Q: What does DFT (PBE) give for c-boron nitride ((001) in-plane biaxial strain of -2%) (remark: without LO-TO splitting)?
A: The maximum zone-center phonon frequency (no LO-TO splitting) is 1072 cm⁻¹.
In the lab, unstrained BN (zinc blende (cubic), F-43m) shows a highest zone-centre phonon of 1056 cm⁻¹ (Raman scattering).

Q: What does SevenNet-0 (machine-learned potential) give for Al4P2AsSb (Pmm2) (+3% uniaxial strain along [001], other dimensions held) (remark: without LO-TO splitting)?
A: The maximum zone-center phonon frequency (no LO-TO splitting) is 361 cm⁻¹.

Q: What does MACE-MPA-0 (machine-learned potential) give for ordered Si0.5Ge0.5 (Pmma) (remark: without LO-TO splitting)?
A: The maximum zone-center phonon frequency (no LO-TO splitting) is 413 cm⁻¹.
Experiment gives Si0.5Ge0.5 (diamond-type random alloy, Fd-3m) a highest zone-centre phonon of 490 cm⁻¹ (film, 300 K, Raman scattering).

Task: estimate the PET-OMat-S (machine-learned potential) result for ordered TiGa0.5Al0.5 (Cmmm) (ε_[010] = -0.75%, uniaxial) (remark: without LO-TO splitting).
Answer: maximum zone-center phonon frequency (no LO-TO splitting) 326 cm⁻¹